NdRh3B2 (P6/mmm): theory against experiment

Volume. Measurements give 13.33 Å³/atom (diffraction). Calculations give 13.43 Å³/atom with r2SCAN and 13.32 Å³/atom with r2SCAN+rVV10.